When tetragonal CaBe2N2 (space group I4/mcm, no. 140) is calculated with first-order quasi-harmonic phonons in HSE06 (with r2SCAN's k-mesh correction), the volume at 300 K with vibrations by HSE06 is 10.64 Å³ per atom and the share of the positive part of the expansion at 300 K that modes with a negative Grüneisen parameter cancel, by HSE06 is 3 %. Experiment gives CaBe2N2 (I4/mcm) a volume of 10.64 Å³/atom (diffraction).

When K3Pt4Cd4 (space group I-43m) is calculated with DFT-r2SCAN, the plasma energy in r2SCAN is 3.10 eV, the resistivity at 300 K of a square wire 8 nm wide in r2SCAN is 70.7 μΩ cm, the phonon-limited resistivity at 77 K by Ziman's formula in r2SCAN is 7.78 μΩ cm, the Drude lifetime of the electrons at 300 K is 14.4 fs, the rise of the phonon-limited resistivity with temperature at 300 K in r2SCAN is 0.341 % per K and the ratio of the highest to the lowest resistivity by direction in r2SCAN is 1.00.

We ran DFT-r2SCAN on cubic AlTi3N4 (space group Pm-3m, no. 221) and found that its magnetic moment is 0.00 μB/atom.

We ran HSE06+D3 on orthorhombic PbSnS3 (space group Pnma, no. 62) and found that its calculated least direct gap is 1.50 eV, its calculated band gap with spin-orbit coupling is 1.41 eV, its density is 6.30 g/cm³ and its energy above competing phases is -24 meV/atom. In experiments on it, the band gap is 1.05 eV (orthorhombic) and the density is 6.01 g/cm³ (orthorhombic, calculated from X-ray cell).

We ran r2SCAN+U on orthorhombic CaMnSnO4 (space group Imma, no. 74) and found that its bulk modulus is 122 GPa.

When orthorhombic Sr2IrGa (space group Amm2, no. 38) is calculated with DFT-r2SCAN, the density is 6.40 g/cm³, the energy above competing phases is 54 meV/atom, the cohesive energy is 3.84 eV/atom and the states at Fermi level is 0.39 per eV per atom.

When monoclinic Ga2AlTe3 (space group C2/m, no. 12) is calculated with Boltzmann equation in the hybrid HSE06+D3 (remark: relaxed again to an a axis 7% shorter than its try's), the ratio of the best direction's lattice thermal conductivity to the worst's at 300 K by the Boltzmann equation in HSE06 is 4.94, the share of the lattice thermal conductivity that is tunnelling between modes at 300 K by the Boltzmann equation in HSE06 is 1.22 %, the mean width of the phonons, as a share of their frequency, at 300 K by the Boltzmann equation in HSE06 is 0.96 %, the lattice thermal conductivity in its worst direction at 300 K by the Boltzmann equation in HSE06 is 1.70 W/(m K), the mean lattice thermal conductivity at 300 K by the Boltzmann equation in HSE06 is 4.68 W/(m K) and the mean lattice thermal conductivity in HSE06 at 300 K in grains of 20 nm is 1.57 W/(m K).

When monoclinic SbTeSe3 (space group P21/m, no. 11) is calculated with r2SCAN+rVV10, with independent particles, the film's extinction coefficient k at 248 nm is 2.17 and the film's refractive index n at 248 nm is 1.46.